wolframite-type ScNbO4 (space group P2/c); RS-DDH; theoretical max. energy gap near EF 5.489 eV; theoretical energy gap between occupied and unoccupied states 5.489 eV [lab value: band gap 4.8 eV (monoclinic wolframite-type, powder, UV-vis diffuse reflectance)]
sodium manganese silicate (space group Pc, No. 7); HSE06; theoretical max. energy gap near EF 3.522 eV; theoretical energy gap between occupied and unoccupied states 3.522 eV; maximum local spin moment 4.238 μB
Ga₈PAs₄Sb₃ (space group Cm, No. 8), neutral P on the Sb site (site 1 of 3), cell size N_atoms = 32; HSE06; theoretical max. energy gap near EF 0.693 eV; theoretical energy gap between occupied and unoccupied states 0.693 eV
In₃Al₂P₃Sb₂ (space group Cm, No. 8); evGW@r2SCAN; theoretical max. energy gap near EF 1.222 eV; theoretical energy gap between occupied and unoccupied states 1.222 eV
InNbO4 (space group P2/c), Si substituting for In, 1 in 4; vdW-DF2 (remark: doubtful: the moment doesn't fit the electron count, so bands are partly filled on this k-mesh); theoretical max. energy gap near EF 2.862 eV; theoretical energy gap between occupied and unoccupied states 0.000 eV
SrHfV2O8 (space group C2/m), S substituting for O (site 2 of 3), 1 in 32; HSE12; theoretical max. energy gap near EF 4.297 eV; theoretical energy gap between occupied and unoccupied states 4.297 eV
NiTeO4 (space group P21/c), S substituting for O (next to 2 Ni and 1 Te), 1 in 24; HSE06; theoretical max. energy gap near EF 1.754 eV; theoretical energy gap between occupied and unoccupied states 1.754 eV; net spin magnetisation per cell 0.000 μB; maximum local spin moment 1.762 μB
NaGaGeO₄ (space group I4̄, No. 82), N-on-O substitution, 1 in every 20 substituted; HSE06; theoretical max. energy gap near EF 3.340 eV; theoretical energy gap between occupied and unoccupied states 3.340 eV; net spin magnetisation per cell 1 μB; maximum local spin moment 0.690 μB
hexagonal perovskite Ba₅Ta₄O₁₅; HSE06; theoretical max. energy gap near EF 4.551 eV; theoretical energy gap between occupied and unoccupied states 4.551 eV [lab value: band gap 3.98 eV (powder, UV-vis diffuse reflectance)]
BeZnSe₂ (space group P4̄m2, No. 115); r2SCAN; theoretical max. energy gap near EF 3.016 eV; theoretical energy gap between occupied and unoccupied states 3.016 eV
Na₂MnZrSe₄ (space group P2/m, No. 10), neutral Zr interstitial, cell size N_atoms = 32; HISS (remark: not the ground state; doubtful: differences from other cells or methods may come from unequal k-meshes, smearings or other settings); theoretical max. energy gap near EF 0.595 eV; theoretical energy gap between occupied and unoccupied states 0.595 eV; net spin magnetisation per cell 18 μB; maximum local spin moment 4.653 μB
Cd₂OS (space group Cmc2₁, No. 36); DD-RSH-CAM; theoretical max. energy gap near EF 1.415 eV; theoretical energy gap between occupied and unoccupied states 1.415 eV